First-principles data

Formula & Space group & System & Functional & Remark & Result & measured \\
\hline
Cd2InLiSe4 & No. 121 & - & DFT-PBEsol & - & calculated smallest direct gap 1.114 eV & - \\
C2HgN2 & I-42d & at 6 GPa & MN12-SX & - & calculated smallest direct gap 6.027 eV & - \\
AgCa2CuF2S2 & No. 115 & on the lattice of Sr2AgCuS2F2 & AM05 & - & calculated smallest direct gap 1.086 eV & - \\
ClCs2I3Mg & No. 71 & - & DFT-r2SCAN & - & calculated smallest direct gap 3.867 eV & - \\
CdZn2HgSe4 & I-4 & - & sX-LDA & - & calculated smallest direct gap 1.238 eV & - \\
Sn4Hg2S3Te3 & Pm & at 4 GPa & DFT-HSE06 & - & calculated smallest direct gap 0.904 eV & - \\
InGaAlTe3 & Cm & +2.4% biaxial strain in the (001) plane & r2SCAN+D4 & - & calculated smallest direct gap 1.482 eV & - \\
InAsF6 & R-3 & - & DFT-HSE06 & - & calculated smallest direct gap 5.190 eV; hole mass (harmonic mean over directions) 3.761 m_e & - \\
SiSn & No. 164 & -1% uniaxial strain along [11-20] & GW (G0W0@r2SCAN) & doubtful & calculated smallest direct gap 0.772 eV & - \\
Al3O14SbSi2Sr3 & No. 150 & +1.5% biaxial strain in the (0001) plane & DFT-HSE06 & - & calculated smallest direct gap 5.932 eV; energy relative to the unstrained cell 3.214 meV/atom; mean in-plane stress, positive in tension 2.681 GPa & - \\
GeMgSe2 & No. 36 & - & DFT-HSE06 & - & calculated smallest direct gap 0.697 eV & - \\
ScIn3C3 & P63/mmc & - & evGW0@r2SCAN & - & calculated smallest direct gap 1.012 eV & - \\
H3LiO2 & No. 12 & +0.75% biaxial strain in the (001) plane & r2SCAN+D3(BJ) & - & calculated smallest direct gap 5.809 eV & - \\
Ba3As2S8 & P-3m1 & -1.5% biaxial strain in the (0001) plane & DD-r2SCANH & - & calculated smallest direct gap 2.610 eV; median energy of the optical transitions 7.747 eV & - \\
Cs2Te3 & No. 36 & +2% uniaxial strain along [100] & AM05 & - & calculated smallest direct gap 0.657 eV & - \\
MnAlGe (manganese aluminum germanide) & No. 107 & - & DFT-HSE06 & - & calculated smallest direct gap 2.091 eV & - \\
C5H12Cl2N4OZn & No. 2 & at 6 GPa & DD-PBE0 & - & calculated smallest direct gap 7.027 eV & - \\
epsilon-FeSi & P213 & at 8 GPa & PBE0 & - & calculated smallest direct gap 1.959 eV & FeSi (cubic FeSi (B20), P213) at ambient pressure: smallest direct gap 0.07 eV (single crystal, 7 K, spectroscopic ellipsometry) \\
BiSbO2Se & Cmmm & - & B3PW91 & - & calculated smallest direct gap 2.082 eV & - \\
LiHS (lithium hydrogen sulfide) & No. 26 & - & DD-r2SCANH & - & calculated smallest direct gap 6.016 eV & - \\
Ag2Al2S3Se & No. 5 & - & DFT-HSE06 & - & calculated smallest direct gap 2.936 eV & - \\
B1 thallous chloride & - & +1% biaxial strain in the (110) plane & DFT-HSE06 & - & calculated smallest direct gap 3.352 eV; energy relative to the unstrained cell 0.457 meV/atom; mean in-plane stress, positive in tension 0.260 GPa & unstrained TlCl (CsCl structure, Pm-3m): smallest direct gap 3.41 eV (4.2 K, X6+ to X6-) \\
SrTa2O6 (strontium metatantalate) & No. 12 & +1.5% biaxial strain in the (100) plane, other dimensions held & DFT-PBEsol & - & calculated smallest direct gap 4.004 eV & unstrained SrTa2O6 (orthorhombic, Pnma): band gap 4.4 eV \\
Cd2HgS4Zn & No. 6 & +3% biaxial strain in the (001) plane & HSE06@PBE & - & calculated smallest direct gap 1.526 eV & - \\